Simulation summary

Within r2SCAN, NaLuS2 (C2/m) is found to have a net magnetization of 0.00 μB/atom.
K₃NiO₂(O₂)₂ (No. 2) was studied in r2SCAN, where its net magnetization equals 0.00 μB/atom.
CoGa₂Ge (No. 136) was studied in r2SCAN, where its net magnetization equals 0.00 μB/atom.
Within r2SCAN+U, GaMoF₄ (No. 109) is found to have a maximal altermagnetic spin-splitting energy of 0.23 eV, an average altermagnetic (AM) splitting of opposite-spin bands of 0.071 eV and an energy by which the lowest altermagnetic ordering is favored over its best non-AM competitor of 11.4 meV per magnetic atom.
Within r2SCAN+D4, P₁₄S₆ (No. 8) is found to have a theoretical smallest valence-to-conduction band separation at the same k-point of 1.97 eV.
TiO(OH) (No. 160) was studied in r2SCAN, where its average volume per atom equals 9.4 A^3/atom.
titanium trichloride (No. 2) was studied in rev-vdW-DF2, where its average volume per atom equals 22.6 A^3/atom. Measurements on TiCl3 (R-3) find a volume of 24.04 Å³/atom (diffraction).
Within r2SCAN+rVV10, ScWI₆ (No. 225) is found to have a theoretical smallest valence-to-conduction band separation at the same k-point of 0.89 eV.